First-principles data

Mn2RuGa [P4/mmm], at 4 GPa | PBEsol+DMFT | long-time d-shell moment in the paramagnet (maximum over sites) 3.142 μB | largest instantaneous d-electron local moment 3.400 μB
tetragonal Ru2Mn2Ti2ZrHf [P-4m2] | SevenNet-l3i5 (machine-learned potential) | frequency of the lowest Γ-point optical mode (negative values denote imaginary frequencies) 77.66 cm^-1
cubic Ni3FeS4 [P-43m] | DFT-LDA | electronic density of states near the Fermi level (within about 0.2 eV) 0.732 states/eV per atom | maximum atom-resolved spin moment 0.002 μB
hexagonal HfSSe [P63mc], +1.5% uniaxial strain along [1-100], other dimensions held | DD-RSH-CAM | calculated energy gap 1.53 eV
D0a Pt3Nb | GGA-PBEsol | electronic density of states near the Fermi level (within about 0.2 eV) 0.602 states/eV per atom
KCu4S3 [P4/mmm], +2% biaxial strain in the (001) plane | HSE06 hybrid DFT | calculated energy gap 0.00 eV [observed: unstrained KCu4S3 (P4/mmm): band gap 0 eV (metallic, no gap)]
tetragonal TiK2FCl4 [P4/mmm] | SevenNet-0 (machine-learned potential) | bulk modulus K 18 GPa
monoclinic Hf4TeSe3 [C2], -0.8% biaxial strain in the (010) plane | r2SCAN meta-GGA | volume per atom 20.2 Å³/atom
orthorhombic BiNS2F6 [Cmmm], +0.75% shear strain between [100] and [010] | PBEsol+D3 (remark: doubtful) | effective mass of electrons 1.31 m_e
CeNiAl2 [Cmcm] | GGA-PBEsol | volume per atom 17.9 Å³/atom
hexagonal CdPb4Te5 [P-6m2] | r2SCAN meta-GGA | mass density 6.360 g/cm³ | mean nearest-neighbor separation 3.121 Å | lattice parameter a 5.434 Å | c 32.25 Å | mean distance d_avg of the 4 nearest atoms from the Pb site 3.160 Å
cubic SnNi7 [Fm-3m] | PBEsol+DMFT | long-time d-shell moment in the paramagnet (maximum over sites) 0.299 μB | largest instantaneous d-electron local moment 1.050 μB | effective mass enhancement 2.033